Crystal & Space group & System & Functional & Remark & Result & experiment \\
\hline
CoZnO2 & No. 1 & - & CHGNet 0.3.0 (machine-learned potential) & - & average volume per atom 12.4 Å³ per atom & - \\
CaFCl & No. 129 & (001) plane strained biaxially by -1.5% & r2SCAN+D3(BJ) & doubtful & hole effective mass (harmonic mean over directions) 5.079 m0 & - \\
SiGe & Pm & -0.8% uniaxial strain along [010] & GFN1-xTB (tight binding) & - & average volume per atom 23.0 Å³ per atom & - \\
Sn (tin) & No. 166 & - & r²SCAN & doubtful & average band velocity magnitude at EF 14.49 10⁵ m/s & - \\
Si4C3Ge & No. 156 & - & rVV10 & - & electronic density of states near the Fermi level (within about 0.2 eV) 0.206 states/eV per atom & - \\
Li2TaNbO6 & No. 225 & 5 GPa & HSE06@PBE & - & calculated energy gap 3.89 eV & - \\
NiAs-type chromium antimonide & No. 194 & - & GGA-PBEsol & - & average volume per atom 19.4 Å³ per atom & volume 19.88 Å³/atom (diffraction) \\
In2AsBi & No. 115 & - & PET-OMAD-S (machine-learned potential) & - & average volume per atom 25.7 Å³ per atom & - \\